Calculated properties

NbTiN$_2$ [#123], (001) plane strained biaxially by -2.4%
functional: PET-OMAD-S (machine-learned potential)
E$_{strain}$: 24.68 meV atom⁻¹
half-trace of the in-plane stress tensor (compression negative): -18.01 GPa

Cu2ScGaO4 [P-3m1]
functional: LDA
remark: doubtful
hole effective mass m$_h$* harmonically averaged over directions: 1.206 m0

ordered Hf$_{0.5}$Zr$_{0.5}$O$_2$ [#166]
functional: vdW-DF-cx
mean atomic volume: 10.9 Å³ per atom

CuAuO$_4$Br$_2$, 2D slab
functional: GGA-PBE
avg. NN distance r$_{NN}$: 1.774 Å
distance between the outermost atomic planes: 2.990 Å
lattice parameter a: 4.008 Å
cell length b: 7.304 Å
average distance from the Br site to its 2 nearest neighbors: 2.496 Å

ZnSiN2 [P3m1], -1.6% uniaxial strain along [1-100]
functional: GGA-PBE
calculated min. direct gap: 0.763 eV

GeSb$_2$Se$_2$Te$_2$, 2D slab
functional: HSE06@PBE
remark: doubtful: the step to a band edge, which was taken from another method's bands, may not hold here
ionization potential: 5.20 eV

gray Se
functional: TPSS
mean atomic volume: 27.9 Å³ per atom
measured: volume = 26.10 Å³/atom (diffraction)

LaSi$_2$NbO$_8$ [#119], +2.4% biaxial (100) strain at constant perpendicular cell length
functional: GGA-PBEsol
remark: doubtful
hole effective mass m$_h$* harmonically averaged over directions: 1.159 m0

NbSiC$_2$ [#156]
functional: GGA-PBEsol
near-Fermi-level density of states (DOS, window half-width ≈ 0.4 eV): 0.246 states/eV per atom

ScInN2 [R-3m]
functional: r²SCAN
remark: without LO-TO splitting
top zone-centre optical mode: 627 cm-1

RuKO$_4$ [#88], (110) plane strained biaxially by +4.5%
functional: SevenNet-0 (machine-learned potential)
E$_{strain}$: 5.585 meV atom⁻¹
half-trace of the in-plane stress tensor (compression negative): 0.953 GPa

Ni$_3$Pd [#65], (100) plane strained biaxially by -3.6%
functional: revPBE
magnetic moment per atom: 0.56 μB/atom
measured: unstrained Ni0.75Pd0.25 (alloy, Fm-3m): saturation moment per atom = 0.59 μB

MnNi3 [P4/mmm]
functional: r²SCAN
magnetic moment per atom: 0.00 μB/atom
measured: MnNi3 (Cu3Au type, Pm-3m): saturation moment per atom = 1.1 μB (0 K, ordered)

antiperovskite TlTi$_3$C
functional: MACE-MPA-0 (machine-learned potential)
formation enthalpy: -0.45 eV per atom

InBN$_2$ [#156]
functional: GGA-PBEsol
hole effective mass m$_h$* harmonically averaged over directions: 0.375 m0

Al$_2$Ag$_2$Co [#166], nonmagnetic calculation
functional: LDA
remark: doubtful: it includes the strain energy of another functional's geometry
E − E(FM start): 0.08 meV per Co atom